Computed values

We ran HSE on rhombohedral TaIrCu₃Ni (R3m, #160) and found that its formation energy per atom is -0.1 eV per atom.

When rhombohedral Ti₂Cr₂C₃ (R3̄m, #166) is calculated with MACE-MPA-0 (machine-learned potential), the formation energy per atom is -0.3 eV per atom.

When monoclinic Mo₅Se₈Te₂ (Cm, #8) is calculated with PET-MAD-S 1.6+D3(BJ) (machine-learned potential), the formation energy per atom is -0.7 eV per atom.

We ran r²SCAN on rhombohedral Ta₂V₃Mo (R3̄m, #166) and found that its formation energy per atom is -0.2 eV per atom.

We ran GGA-PBEsol on orthorhombic AuBiTe₃ (Cmc2₁, #36) and found that its formation energy per atom is 0.0 eV per atom.

We ran rVV10 on monoclinic SiGe₃S₄ (Cm, #8) and found that its formation energy per atom is -0.4 eV per atom.

We ran GGA-PBEsol on trigonal Y₂HfN₃ (P3̄m1, #164) and found that its formation energy per atom is -1.9 eV per atom.

When tetragonal Tl₂MnBr₄Cl₂ (I4/mmm, #139) is calculated with GGA-PBEsol, the formation energy per atom is -0.9 eV per atom.

When monoclinic MgSbSe₂I (C2/m, #12) is calculated with GGA-PBEsol, the formation energy per atom is -0.8 eV per atom.

We ran PBEsol+D3(BJ) on trigonal KMgSbCl₆ (P312, #149) (remark: doubtful: it relaxed to a cell whose proportions differ from the given one's by over 8%) and found that its formation energy per atom is -1.8 eV per atom.

When orthorhombic SrCaSn (Pnma, #62) is calculated with PET-MAD-S 1.6 (machine-learned potential), the formation energy per atom is -0.8 eV per atom.

We ran PET-OMat-S (machine-learned potential) on TaNi3Pd3Al (Fmm2) and found that its formation energy per atom is -0.5 eV per atom.

As measured, NbB2 (P6/mmm) has a formation enthalpy of -247 kJ/mol, or -0.854 eV/atom (298 K, oxygen bomb calorimetry). We ran RPA@r2SCAN on hexagonal niobium diboride (P6₃/mmc, #194) and found that its formation energy per atom is -0.7 eV per atom.

When Cu2CdSiO4 (Pmn21) is calculated with GGA-PBEsol, the formation energy per atom is -1.3 eV per atom.

When LiLuS2 (I41/amd) is calculated with HSE, the formation energy per atom is -2.0 eV per atom.

When cubic MoMnIrSi (F4̄3m, #216) is calculated with vdW-DF (remark: doubtful: it includes the strain energy of another functional's geometry), the formation energy per atom is -0.3 eV per atom.